According to hybrid DFT (HSE06), chalcopyrite zinc germanium arsenide [I-42d] has a cell volume per atom of 23 A^3/atom. Experiment gives it a volume of 22.40 Å³/atom (diffraction).

According to DFT (r2SCAN), orthorhombic PrPt [Pnma] has a cell volume per atom of 25 A^3/atom.

According to r2SCAN+rVV10, monoclinic PaOI3 [C2/m] has a cell volume per atom of 34 A^3/atom.

According to r2SCAN+U, tetragonal Mg6VO8 [I4/mmm] has a cell volume per atom of 10 A^3/atom.

According to r2SCAN+rVV10, triclinic CaTe2O2F10 [P-1] has a cell volume per atom of 14 A^3/atom.

According to DFT (r2SCAN), tetragonal In7GaAl8As16 [P-4] has a cell volume per atom of 25 A^3/atom.

At the DFT (r2SCAN) level, LiAu14Zn10In3 [R3] shows a cell volume per atom of 17 A^3/atom.

At the DFT (r2SCAN) level, monoclinic Y2MgPdO6 [P2_1/c] shows a cell volume per atom of 11 A^3/atom.

According to DFT (r2SCAN), orthorhombic MnAl6 has a cell volume per atom of 15 A^3/atom.

At the DFT (r2SCAN) level, orthorhombic CoIr2 [Immm] shows a cell volume per atom of 13 A^3/atom.

According to r2SCAN+rVV10, rhombohedral Th4Si3Bi [R-3m] has a cell volume per atom of 29 A^3/atom.

At the r2SCANh level, HgBe3Te4 [P-43m] shows a cell volume per atom of 25 A^3/atom.

At the DFT (r2SCAN) level, orthorhombic Ni4B3 [C222_1] shows a cell volume per atom of 8 A^3/atom. Experimentally, Ni4B3 (C2/c) has a volume of 8.52 Å³/atom (diffraction).

According to DFT (r2SCAN), tetragonal NiRh2Pt2 [I4/mmm] has a cell volume per atom of 14 A^3/atom.

At the hybrid DFT (HSE06) level, Sr4Ga6O12(O2) [R3m] shows a cell volume per atom of 17 A^3/atom.

According to DFT (r2SCAN), AgNi2AlO6 [C2/m] has a cell volume per atom of 11 A^3/atom.

According to r2SCAN+U, rhombohedral CaFe2Sb2(PO4)6 [R-3] has a cell volume per atom of 13 A^3/atom.

At the DFT (r2SCAN) level, monoclinic Ac3BC2N [P2/m] shows a cell volume per atom of 20 A^3/atom.

According to DFT (r2SCAN), Hf2TaOs4In [P4/mmm] has a cell volume per atom of 17 A^3/atom.

According to DFT (r2SCAN), trigonal CuScTi2S6 [P312] has a cell volume per atom of 19 A^3/atom.

According to DFT (r2SCAN), rhombohedral Na2SrGeSb2(PO4)6 [R3] has a cell volume per atom of 13 A^3/atom.

At the r2SCAN+rVV10 level, monoclinic CuNiPtTe3 [C2/m] shows a cell volume per atom of 23 A^3/atom.

According to DFT (r2SCAN), hexagonal Sc6InGa [P-6m2] has a cell volume per atom of 22 A^3/atom.

According to r2SCAN+rVV10, KCaAgSnO4 [P21/c] has a cell volume per atom of 15 A^3/atom.